At the r2SCAN level, S-site Cl in PdBiS (P213) (1 out of 8) shows a lattice constant a of 6.375 Å, a mean distance from the doped site to its 4 nearest neighbours of 2.709 Å and a change in volume per atom of 1.292 %. At the r2SCAN level, Mg6Sn5Bi (Immm) shows a lattice constant a of 4.598 Å, a lattice constant b of 8.507 Å, a lattice constant c of 14.75 Å, a density of 5.459 g/cm³, a mean distance to the nearest neighbour of 3.129 Å and a shortest distance between two atoms of 3.114 Å. According to r2SCAN, In2AlAs3 (P21) has a lattice constant a of 4.199 Å, a lattice constant b of 6.913 Å and a lattice constant c of 11.12 Å. At the HSE06 level, KAsF6 (C2/m) shows a lattice constant a of 7.954 Å, a lattice constant b of 7.782 Å, a lattice constant c of 5.232 Å, a density of 2.910 g/cm³, a mean distance to the nearest neighbour of 1.869 Å and a β of the conventional cell of 126.5 °. At the r2SCAN level, Au-site Hg in L12 Au3Cu (8.33% Hg doping) shows a lattice constant a of 4.027 Å, a mean distance from the doped site to its 12 nearest neighbours of 2.870 Å and a change in volume per atom of 1.183 %. According to PBEsol, PdAgZn2 (P4/mmm) has a lattice constant a of 2.946 Å and a lattice constant c of 6.661 Å. According to PBEsol, Si2GeSn (Pmm2) (under +1.5% of biaxial strain in the (001) plane ({001} on the underlying tetragonal axes)) has a lattice constant a of 4.117 Å, a lattice constant b of 4.142 Å and a lattice constant c of 5.709 Å. According to r2SCAN, PdAuCuSn2 (P3m1) has a lattice constant a of 4.422 Å, a lattice constant c of 5.569 Å, a density of 10.64 g/cm³, a mean distance to the nearest neighbour of 2.682 Å and a shortest distance between two atoms of 2.600 Å. At the r2SCAN level, WP2 (C2/m) shows a lattice constant a of 8.483 Å, a lattice constant b of 3.190 Å and a lattice constant c of 7.475 Å. Experimentally, WP2 (C2/m) has a = 8.49, b = 3.162, c = 7.456 Å (alpha, monoclinic OsGe2-type, single crystal, single-crystal X-ray diffraction, on the paper's own axes). At the PBEsol level, Yb-site Y in Yb2ZnS2Te2O14 (P-1) (1 out of 4) shows a lattice constant a of 5.428 Å, a lattice constant b of 7.992 Å, a lattice constant c of 8.089 Å, a mean distance from the doped site to its 6 nearest neighbours of 2.274 Å and a change in volume per atom of 0.280 %. At the r2SCAN level, Pt6PdNi (P4/mmm) shows a lattice constant a of 3.899 Å and a lattice constant c of 7.762 Å. At the r2SCAN level, O-site F in Sr3MgO (Pm-3m) (1 out of 8) shows a lattice constant a of 5.331 Å, a mean distance from the doped site to its 6 nearest neighbours of 2.803 Å and a change in volume per atom of 1.456 %. At the r2SCAN level, Sc-site Lu in CaScB4 (P6/mmm) (1 out of 4) shows a lattice constant a of 3.204 Å, a lattice constant c of 7.583 Å, a mean distance from the doped site to its 12 nearest neighbours of 2.551 Å and a change in volume per atom of 1.408 %. According to r2SCAN, Sr2Pd4ZnP3 (C222) has a lattice constant a of 6.047 Å, a lattice constant b of 6.072 Å and a lattice constant c of 9.928 Å. At the r2SCAN level, P-site As in FeCoPd2P2 (P-4m2) (1 out of 8) shows a lattice constant a of 3.622 Å, a lattice constant c of 5.802 Å, a mean distance from the doped site to its 5 nearest neighbours of 2.307 Å and a change in volume per atom of 1.351 %. At the r2SCAN level, Ru-site Mn (5-fold site) in LaRu2Sb2 (Cmme) (1 out of 12) shows a lattice constant a of 6.470 Å, a lattice constant b of 6.471 Å, a lattice constant c of 10.41 Å, a mean distance from the doped site to its 5 nearest neighbours of 2.673 Å and a change in volume per atom of 0.718 %. According to r2SCAN, Ti-site Nb (3-fold site) in Ti2W2C3 (R3m) (1 out of 8) has a lattice constant a of 3.056 Å, a lattice constant c of 29.63 Å, a mean distance from the doped site to its 3 nearest neighbours of 2.102 Å and a change in volume per atom of 0.525 %. According to r2SCAN+rVV10, As-site Au (6-fold site) in monoclinic As2Te3 (1 out of 12) has a lattice constant a of 14.39 Å, a lattice constant b of 4.038 Å, a lattice constant c of 9.998 Å, a mean distance from the doped site to its 6 nearest neighbours of 2.875 Å and a change in volume per atom of -1.789 %. According to r2SCAN, In-site Al (site 2 of 2) in InGaSb2 (Pmn21) (1 out of 8) has a lattice constant a of 4.466 Å, a lattice constant b of 17.96 Å, a lattice constant c of 6.289 Å, a mean distance from the doped site to its 4 nearest neighbours of 2.697 Å and a change in volume per atom of -1.111 %. According to r2SCAN, Sn-site Bi (site 2 of 3) in Sn3Ge3Se5Te (P3m1) (1 out of 9) has a lattice constant a of 4.075 Å, a lattice constant c of 22.23 Å, a mean distance from the doped site to its 6 nearest neighbours of 3.140 Å and a change in volume per atom of -0.346 %. According to r2SCAN, SrAgZn2In (C2) has a lattice constant a of 6.225 Å, a lattice constant b of 11.69 Å and a lattice constant c of 4.392 Å. According to PBEsol, Ga-site Hg in Ca3Ag3Ga (P-1) (1 out of 4) has a lattice constant a of 4.350 Å, a lattice constant b of 5.924 Å, a lattice constant c of 14.48 Å, a mean distance from the doped site to its 4 nearest neighbours of 2.817 Å and a change in volume per atom of 0.941 %. According to PBEsol, Cd substituting for Fe in Fe3Ge (Pm-3m) (1 in 24) has a lattice constant a of 3.608 Å, a mean distance from the doped site to its 12 nearest neighbours of 2.641 Å and a change in volume per atom of 2.006 %. At the r2SCAN level, Th5Pb3 (P63/mcm) shows a lattice constant a of 9.545 Å and a lattice constant c of 6.528 Å.